First-principles data

compound	symmetry	system	theory	remark	result	observed
Pt3SSe5	P3m1	Sb substituting for S, 1 in 4	PBE+D3(BJ)	-	lattice constant a 3.756 Å; lattice constant c 14.50 Å; mean distance from the doped site to its 3 nearest neighbours 2.650 Å; change in volume per atom 1.879 %	-
MoSeTe	R3m, #160	2D form, 1L	DFT-LDA	doubtful	electron affinity 4.20 eV	-
ilmenite-type LiNbO3	-	-	DFT (PBEsol)	-	volume 11.0 Å³ per atom	volume = 11.26 Å³/atom (diffraction)
filled skutterudite Fe4LaP12	-	-	DFT-LDA	doubtful	density of states within about 0.4 eV of the Fermi level 0.301 states/eV per atom	-
AsNa2PRe2	P4mm, #99	Te incorporated on the P sublattice, +3% (001) epitaxial strain, dopant fraction 1/4	SCAN	doubtful: it includes the strain energy of another functional's geometry	substitution energy 0.77 eV	-
LuNiZnIn	F-43m	-	DFT (PBE)	-	density of states within about 0.2 eV of the Fermi level 0.461 states/eV per atom; mean Fermi velocity 5.090 10⁵ m/s	-
Cd6SSe4Te	P3m1	neutral Cd vacancy (site 6 of 6), 36-atom cell	DFT (PBE)	-	mean outward shift of the defect site's first shell of neighbours -0.082 Å; largest shift of a host atom 0.138 Å	-
ordered Ta0.5Nb0.5P	Imm2, #44	-	DFT (PBE)	-	shear modulus (Hill average) 112.8 GPa; Young's modulus (Hill average) 284.3 GPa; Poisson's ratio (Hill average) 0.260; longitudinal speed of sound in a polycrystal 6.310 km/s; transverse speed of sound in a polycrystal 3.592 km/s; elastic Debye temperature 472.3 K	-